Computed values

Calculations on the Pd-Ni-Au-In compound PdNi6AuIn4 (Pmm2) ((001) plane strained biaxially by -0.8%) with DFT (PBE) yield a DOS within ~0.4 eV of EF of 0.748 states/eV per atom, an E_strain of 1.062 meV per atom and a half-trace of the in-plane stress tensor (compression negative) of -1.404 GPa.
With HSE06@PBE, we obtain for scheelite-type NaO4I a theoretical bandgap of 3.9 eV.
With DFT (PBE), we obtain for SiGa (I-4m2) a DOS within ~0.2 eV of EF of 0.406 states/eV per atom and a ⟨vF⟩ of 12.00 10⁵ m/s.
Calculations on CaCdBr4 (P2/m) with PBE+D4 yield a lowest Γ-point phonon frequency excluding acoustic modes (imaginary reported as negative) of 49.66 cm⁻¹.
Calculations on NiAs-type nickel bismuthide (P63/mmc) ([0001] axis strained uniaxially by -1%) with DFT-LDA yield a volume of 18 A^3/atom.
With TPSS, we obtain for BaTaNO2 (P4/mmm) a theoretical direct band gap of 0.387 eV.
Calculations on K2AuPCl6 (Fm-3m) with rev-vdW-DF2 yield a DOS within ~0.2 eV of EF of 0.097 states/eV per atom.
Calculations on SrMnCoAs2 (strontium manganese cobalt arsenide) (I-4m2) with DFT (PBEsol) yield a volume of 18 A^3/atom.
With MACE-MPA-0 (machine-learned potential), we obtain for lithium niobite (LiNbO2) ((0001) plane strained biaxially by +1%) a volume of 10 A^3/atom. Experimentally, unstrained LiNbO2 (P63/mmc) has a volume of 9.66 Å³/atom (diffraction).
With rev-vdW-DF2, we obtain for HgSbNI2 (Amm2) a ΔHf of 0.3 eV atom⁻¹.
With PET-OMAD-S+D3(BJ) (machine-learned potential), we obtain for Cd2Hg2STe3 (Pm) (+1.2% biaxial strain in the (100) plane) an E_strain of 0.940 meV per atom and a half-trace of the in-plane stress tensor (compression negative) of 0.402 GPa.
Calculations on silicon dioxide (P41212) (at p = 6 GPa) with PET-OMAD-S (machine-learned potential) yield a volume of 11 A^3/atom. In the lab, SiO2 (P3121) at ambient pressure shows a volume of 12.62 Å³/atom (diffraction).
With DFT (PBE), we obtain for cadmium zirconate (R3c) a hole conductivity effective mass (directional harmonic mean) of 2.340 m_e.
With DFT (PBE), we obtain for HfSiC2 (P63mc) (+1% biaxial strain in the (0001) plane) a volume of 13 A^3/atom.
Calculations on zinc-blende SiGe (F-43m) with GFN1-xTB (tight binding) yield a K0 of 76 GPa.
Calculations on BaPbNb2O6 (barium lead niobium oxide) (Fm-3m) with MACE-MPA-0 (machine-learned potential) yield a ΔHf of -2.5 eV atom⁻¹.
With EAM (force field), we obtain for B2 CoAl (Pm-3m) (+1.5% uniaxial strain along [111]) a lowest Γ-point phonon frequency excluding acoustic modes (imaginary reported as negative) of 343.1 cm⁻¹.
Calculations on HfNbN2 (hafnium niobium nitride) (C2/m) (fixed HfZrN2 cell) with DFT (r2SCAN) yield a ⟨dNN⟩ of 2.219 Å and an average distance from the Nb site to its 6 nearest neighbors of 2.323 Å.
Calculations on RbSr2AsI2 (P-6m2) with DFT (PBEsol) yield a volume of 38 A^3/atom.
Calculations on M'-yttrium tantalate (P2/c) (at p = 7.5 GPa) with PBE0@PBE yield a theoretical direct band gap of 7.078 eV. In the lab, YTaO4 (C2/c) at ambient pressure shows a band gap of 5.0 eV (transmittance).
With PET-OMAD-S (machine-learned potential), we obtain for CsGeI2Br (Pmmm) (+1% biaxial strain in the (001) plane) a volume of 38 A^3/atom.
With rVV10, we obtain for WMoSi4 (tungsten molybdenum silicide) (Cmme) (+2% biaxial strain parallel to (010), zero out-of-plane strain) a DOS within ~0.4 eV of EF of 0.129 states/eV per atom.
With DFT-LDA, we obtain for the Co-Pt-Al compound CoPtAl2 (P3m1) a magnetic moment of 0.3 μB per atom.
Calculations on WZr4C5 (R-3m) with DFT (r2SCAN) yield a DOS within ~0.2 eV of EF of 0.208 states/eV per atom.